{"formula": "Ti5Si3", "sg": "P63/mcm, no. 193", "xc": "r2SCAN+D3", "isotropic shear modulus [GPa]": 107, "tensile modulus (isotropic) [GPa]": 262, "ν (polycrystalline)": 0.217, "elastic stiffness c11 [GPa]": 314, "elastic stiffness c12 [GPa]": 122, "elastic stiffness c13 [GPa]": 56.7, "experiment": "shear modulus 96 GPa (single crystal, Hill average of elastic constants measured by resonance), Young's modulus 268 GPa (nanoindentation), Poisson's ratio 0.22 (hexagonal D88 (Mn5Si3 type), single crystal, derived from measured single-crystal elastic constants), C11 285 GPa (hexagonal Ti5Si3, 298 K), C12 106 GPa (single crystal, rectangular parallelepiped resonance), C13 53.4 GPa (single crystal, rectangular parallelepiped resonance)"}
{"formula": "green phase BaTm2CuO5", "case": "geometry optimized at the HSE06-D3 level", "xc": "hybrid DFT (HSE06)", "optical permittivity ε_opt": 4.20}